DFT results

PBEsol gives rutile SnO2 (P4_2/mnm, No. 136) (+1% (001) biaxial strain) a hole mass (harmonic mean over directions) of 1.432 m_e.
optB88-vdW gives orthorhombic scandium indium nitride Sc5InN6 (Cmmm, No. 65) (+0.75% (100) biaxial strain) (remark: doubtful) a hole mass (harmonic mean over directions) of 0.515 m_e.
LDA gives monoclinic ZrVSe2Te2 (Pm, No. 6) (remark: doubtful: it includes the strain energy of another functional's geometry) an energy of formation of -0.80 eV/atom.
When Al0.5In0.5N (alloy, wurtzite, P63mc) is measured, the optical gap is 2.56 eV (film, sputtered on sapphire, degenerate n-type 10^20-10^21 cm-3, Burstein-Moss shifted). PBEsol gives trigonal indium aluminum nitride InAlN2 (P3m1, No. 156) a calculated band gap of 0.94 eV.
rev-vdW-DF2 predicts that FeNbSe4 (P-6m2) (+1.5% uniaxial strain along [11-20], other dimensions held) has a density of states within about 0.2 eV of the Fermi level of 0.736 states/eV per atom, a spin polarisation near the Fermi level of -16.45 %, a largest spin moment on one atom of 1.605 μB, an energy relative to the unstrained cell of 1.700 meV/atom and a uniaxial stress, positive in tension of 1.883 GPa.
PBEsol predicts that Ti2SiGe (Pmmm) (+0.8% uniaxial strain along [100]) has a volume of 14.9 Å³/atom.
PBEsol gives hexagonal intermetallic AgIn (P-6m2, No. 187) (+3% (0001) biaxial strain) a density of states within about 0.2 eV of the Fermi level of 0.306 states/eV per atom, a mean Fermi velocity of 11.35 10⁵ m/s and a mean in-plane stress, positive in tension of 2.348 GPa.
PBEsol predicts that hexagonal Cd2SSe (P-6m2, No. 187) (-1.2% (0001) biaxial strain) has a volume of 21.1 Å³/atom.
As measured, HfO2 (Fm-3m) has a volume of 11.15 Å³/atom (diffraction). AM05 predicts that cubic HfO2 has a volume of 10.6 Å³/atom.
In experiments on KBi2 (Fd-3m), a = 9.519 Å (cubic). r2SCAN predicts that cubic intermetallic KBi2 (Fd-3m, No. 227) has a lattice constant a of 9.541 Å, a density of 6.991 g/cm³, a mean distance to the nearest neighbour of 3.567 Å, a shortest distance from K to its first shell of neighbours of 3.955 Å and a longest distance from K to its first shell of neighbours of 4.131 Å.
PET-OMAD-S (machine-learned potential) gives monoclinic intermetallic IrPd2Au3 (C2/m, No. 12) a shear modulus (Hill average) of 54.01 GPa, a Young's modulus (Hill average) of 148.6 GPa, a Poisson's ratio (Hill average) of 0.375, a longitudinal speed of sound in a polycrystal of 3.908 km/s, a transverse speed of sound in a polycrystal of 1.747 km/s and an elastic Debye temperature of 235.0 K.
PBE+D3(BJ) predicts that monoclinic ZrSnAs2I2 (P2/m, No. 10) (+3% (100) biaxial strain) has a longest distance from Zr to its first shell of neighbours of 2.925 Å and a strain normal to the (100) plane of -3.984 %.
PBE+D3(BJ) predicts that TaNb3Te8 (P3m1) has a density of states within about 0.4 eV of the Fermi level of 0.710 states/eV per atom.
GFN1-xTB (tight binding) predicts that orthorhombic Ge2Si (Imma, No. 74) has a volume of 23.5 Å³/atom.
r2SCAN predicts that Ba2TiPbO6 (Amm2) (remark: doubtful) has a hole mass (harmonic mean over directions) of 0.597 m_e.
PET-MAD-S 1.6 (machine-learned potential) predicts that monoclinic Ge3Si (C2/m, No. 12) (-2% (001) biaxial strain) (remark: without LO-TO splitting) has a top optical phonon of 483 cm-1.
PBEsol gives Mg2GeSiN4 (Pc) (-1.6% uniaxial strain along [100]) a lattice constant a of 5.003 Å, a lattice constant b of 6.587 Å, a lattice constant c of 5.390 Å, a density of 3.839 g/cm³, a mean distance to the nearest neighbour of 1.854 Å and a shortest distance from N to its first shell of neighbours of 1.744 Å.
GW (G0W0 from PBE) gives BAl2N3 (P3m1) (at 12 GPa) a calculated smallest direct gap of 5.596 eV.
Experiment gives Pd (Fm-3m) a C44 of 71.7 GPa (single crystal, 300 K, adiabatic), a Poisson's ratio of 0.39 (fcc, 298 K, annealed), a longitudinal speed of sound of 4.57 km/s (ultrasonic), a transverse speed of sound of 1900 m/s (fcc) and a Debye temperature of 274 K (low-temperature value). PBEsol gives Pd an elastic constant C44 of 77.15 GPa, a Poisson's ratio (Hill average) of 0.381, a longitudinal speed of sound in a polycrystal of 4.767 km/s, a transverse speed of sound in a polycrystal of 2.090 km/s and an elastic Debye temperature of 287.9 K.
PBE gives trigonal indium aluminum nitride In2AlN3 (P3m1, No. 156) (-2% (0001) biaxial strain) a volume of 13.8 Å³/atom.
optB88-vdW gives a sheet of CoBr2 (+1.6% uniaxial strain along a shortest lattice vector) a density of states within about 0.2 eV of the Fermi level of 0.797 states/eV per atom, a spin polarisation near the Fermi level of -53.75 % and a largest spin moment on one atom of 2.383 μB.
LDA predicts that cubic intermetallic KPdIn (F-43m, No. 216) has a density of states within about 0.2 eV of the Fermi level of 0.525 states/eV per atom.
PBE+D3(BJ) gives trigonal Mo3VS5Se3 (P3m1, No. 156) a net moment of 0.07 μB/atom.
In experiments on Ni (Fm-3m), the shear modulus is 80 GPa, the Young's modulus is 214 GPa (cold drawn) and the C11 is 245 GPa (fcc). PBEsol gives Ni a density of states within about 0.2 eV of the Fermi level of 1.620 states/eV per atom, a mean Fermi velocity of 2.961 10⁵ m/s, a spin polarisation near the Fermi level of -79.58 %, a shear modulus (Hill average) of 111.3 GPa, a Young's modulus (Hill average) of 287.8 GPa and an elastic constant C11 of 324.9 GPa.